{"compound": "YLaAl₂O₆", "space_group": "P2₁/c", "method": "LAK", "calculated smallest direct gap [eV]": 4.159}
{"compound": "GaAl₂N₃", "space_group": "P3m1", "system": "+3% biaxial strain parallel to (0001)", "expt.": "GaAl2N3 (alloy, P63mc): band gap 4.87 eV (film, optical transmittance and reflectance)", "method": "PBE0@PBE", "calculated smallest direct gap [eV]": 4.396}
{"compound": "anatase-type ZrO₂", "space_group": "I4₁/amd", "system": "+3% biaxial strain parallel to (001)", "expt.": "unstrained ZrO2 (monoclinic, P21/c): smallest direct gap 5.3 eV (electron energy loss spectroscopy)", "method": "GW (G0W0 from PBE)", "calculated smallest direct gap [eV]": 5.546}
{"compound": "Al₃PAs₂", "space_group": "Imm2", "system": "ε_[010] = +1%, uniaxial", "method": "PBEsol", "calculated smallest direct gap [eV]": 1.440}
{"compound": "2H-PbI₂", "space_group": "P3̄m1", "system": "-0.75% biaxial strain parallel to (0001)", "expt.": "unstrained PbI2 (P-3m1): band gap 2.3 eV", "method": "PBE0", "calculated smallest direct gap [eV]": 3.511}
{"compound": "ZrHfO4", "space_group": "Pnc2", "system": "on the lattice of ZrTiO4", "method": "r2SCAN", "calculated smallest direct gap [eV]": 5.142}
{"compound": "Sn₂Ge₂SSe₃", "space_group": "Pm", "method": "GW (G0W0 from PBE)", "calculated smallest direct gap [eV]": 1.189}
{"compound": "BN", "space_group": "P6̄m2", "expt.": "BN (hexagonal (h-BN), P63/mmc): smallest direct gap 6.45 eV (film, doped, 300 K, photocurrent excitation spectroscopy)", "method": "LDA", "calculated smallest direct gap [eV]": 4.317}
{"compound": "ScLaO₃", "space_group": "R3c", "expt.": "ScLaO3 (Pnma): band gap 6.0 eV (onset of optical conductivity)", "method": "vdW-DF-C09", "remark": "doubtful", "calculated smallest direct gap [eV]": 4.007}
{"compound": "BeGeP₂", "space_group": "I4̄2d", "system": "ε_[001] = -3%, uniaxial", "method": "HSE06@PBE", "calculated smallest direct gap [eV]": 1.530}
{"compound": "Sb₂SSeTe", "space_group": "R3m", "system": "-0.75% biaxial strain parallel to (0001)", "method": "PBE+D3(BJ)", "calculated smallest direct gap [eV]": 0.341}
{"compound": "In₃GaTe₂Se₂", "system": "free-standing 2D crystal", "method": "LDA", "calculated smallest direct gap [eV]": 1.214}
{"compound": "Cu₂Te", "space_group": "Fm3̄m", "method": "r2SCAN", "calculated smallest direct gap [eV]": 0.209}
{"compound": "InGaN2", "space_group": "P3m1", "system": "at 6 GPa", "expt.": "In0.5Ga0.5N (alloy, wurtzite, P63mc): band gap 1.75 eV (film, 295 K, optical absorption)", "method": "GLLB-SC", "calculated smallest direct gap [eV]": 1.234}
{"compound": "Sr2SnTiO6", "space_group": "Fm-3m", "method": "HSE06", "calculated smallest direct gap [eV]": 4.889}
{"compound": "ordered PbSe₀.₅Te₀.₅", "space_group": "R3̄m", "system": "-0.5% biaxial strain parallel to (0001)", "expt.": "unstrained PbSe0.5Te0.5 (alloy, Fm-3m): band gap 0.3 eV (300 K, optical gap)", "method": "PBEsol0", "calculated smallest direct gap [eV]": 1.515}
{"compound": "Ba2SrHf3O9", "space_group": "P4/mmm", "method": "LDA", "calculated smallest direct gap [eV]": 3.842}
{"compound": "BaCaHf₂O₆", "space_group": "P4/mmm", "method": "WC", "calculated smallest direct gap [eV]": 3.791}
{"compound": "CdZnSSe", "space_group": "P3m1", "expt.": "Cd0.5Zn0.5S0.5Se0.5 (wurtzite, P63mc): band gap 2.43 eV (film, 300 K, optical transmission)", "method": "HSE06", "calculated smallest direct gap [eV]": 1.667}
{"compound": "α-PbO2-type SnO₂", "system": "at a pressure of 6 GPa", "expt.": "SnO2 (Pbcn): band gap 3.74 eV (film, optical transmission)", "method": "B3LYP", "calculated smallest direct gap [eV]": 3.707}
{"compound": "ScHS₂", "space_group": "Cmc2₁", "system": "+1.5% biaxial strain parallel to (010), zero out-of-plane strain", "method": "LDA", "calculated smallest direct gap [eV]": 1.624}
{"compound": "alpha-GeSe", "space_group": "Pnma", "expt.": "smallest direct gap 1.21 eV (orthorhombic layered, 300 K, photoreflectance)", "method": "LDA", "remark": "doubtful: the gap is so narrow that the bands may be crossed or inverted", "calculated smallest direct gap [eV]": 0.511}
{"compound": "MgHgZnS₃", "space_group": "P3m1", "system": "-2.4% biaxial strain parallel to (0001)", "method": "LDA", "calculated smallest direct gap [eV]": 0.841}
{"compound": "rock-salt AgBr", "expt.": "AgBr (phase not stated): smallest direct gap 4.44 eV (4.2 K, exciton peak plus binding energy, optical absorption)", "method": "PW91+SOC", "calculated smallest direct gap [eV]": 2.516}